Sn3ReS8 (tin rhenium sulfide) (space group P-6m2) was studied in r²SCAN, where its density of states within about 0.4 eV of the Fermi level equals 0.158 states/eV per atom.
Within GW (G0W0 from PBE), Br3Li6N (space group I4/m) (initial structure: I4/m) is found to have a computed smallest direct gap of 3.845 eV.
In the lab, BMgNaO3 (C2/c) shows a volume of 10.02 Å³/atom (295 K, diffraction). Within GGA-PBE, BMgNaO3 (space group C2/c) is found to have a volume of 10 Å³ per atom.
Within MACE-MPA-0 (machine-learned potential), ordered In0.5Ga0.5N (space group P3m1) is found to have an energy of formation of -0.2 eV per atom.
GeSiN2O (space group P21) (-2% biaxial strain in the (100) plane) was studied in GGA-PBE, where its volume equals 13 Å³ per atom.
rutile MnF2 (space group P42/mnm) (on the lattice of FeF2) was studied in GGA-PBEsol, where its mean electron mass equals 0.51 electron masses.
In the lab, unstrained CSi (phase not stated) shows a hole mass of 1 m_e (mean value). CSi (space group P-6m2) (+2.4% (0001) biaxial strain) was studied in GFN1-xTB (tight binding) (remark: doubtful), where its hole mass (harmonic mean over directions) equals 1.751 m_e.
Within revTPSS, Ta3Ti2C5 (space group C2/m) is found to have a volume of 11 Å³ per atom.
TiPtSi (titanium platinum silicide) (space group F-43m) (under uniaxial strain of -0.5% in the [001] direction) was studied in CHGNet 0.3.0 (machine-learned potential), where its energy relative to the unstrained cell equals -0.010 meV/atom and its uniaxial stress, positive in tension equals 0.028 GPa.
Within HSE, PbSnSTe (space group C2/m) (+1% uniaxial strain along [010]) is found to have a computed band gap of 0.4 eV.
Within GGA-PBEsol, Lu2ScAlO6 (lutetium scandium aluminum oxide) (space group I4/m) (at 3 GPa) is found to have a volume of 11 Å³ per atom.
wurtzite BeTe ((0001) in-plane biaxial strain of -2.25%, no out-of-plane cell relaxation) was studied in GGA-PBEsol, where its mean distance to the nearest neighbour equals 2.383 Å, its shortest distance from Be to its first shell of neighbours equals 2.383 Å and its longest distance from Be to its first shell of neighbours equals 2.414 Å.
Within GGA-PBEsol, intermetallic Fe9CoPd2 (space group P4/mmm) ((001) in-plane biaxial strain of +1.5%, no out-of-plane cell relaxation) is found to have a net moment of 2.2 μB per atom.
Within GGA-PBEsol, ordered In0.75Al0.25P0.5As0.5 (space group Cm) is found to have a computed smallest direct gap of 0.563 eV.
LiZn3B (lithium zinc boride) (space group P6/mmm) (at 12 GPa) was studied in r²SCAN, where its computed band gap equals 0.0 eV.
intermetallic La3GdPt4Bi4 (space group P-43m) was studied in r²SCAN, where its net moment equals 0.6 μB per atom.
Within PET-OMat-S (machine-learned potential), AuO2Sb (space group R-3m) (remark: without LO-TO splitting) is found to have a top optical phonon of 557 cm⁻¹.
Ge2SSe (space group R-3m) was studied in GGA-PBEsol, where its bulk modulus equals 69 GPa.
ordered Mg0.75Cd0.25O (space group Pm-3m) was studied in r²SCAN, where its volume equals 11 Å³ per atom.
SrMgTi2O6 (strontium magnesium titanium oxide) (space group Fm-3m) was studied in rigid-ion Morse (force field), where its longitudinal speed of sound in a polycrystal equals 8.360 km/s, its transverse speed of sound in a polycrystal equals 4.793 km/s and its elastic Debye temperature equals 700.2 K.
Within PET-OMat-S (machine-learned potential), InGaAl2N4 (space group P-42m) is found to have a lowest optical phonon at the zone centre (negative if imaginary) of 153.3 cm⁻¹.
Within GGA-PBEsol, RuNiSi4 (ruthenium nickel silicide) (space group R-3m) is found to have an energy of formation of -0.4 eV per atom.
Within TPSS, GeNiPdSi (space group Pmn21) (+3% (001) biaxial strain) is found to have a volume of 14 Å³ per atom.
CGePb2 (space group P-6m2) was studied in r²SCAN (remark: doubtful), where its mean Fermi velocity equals 4.674 10⁵ m/s.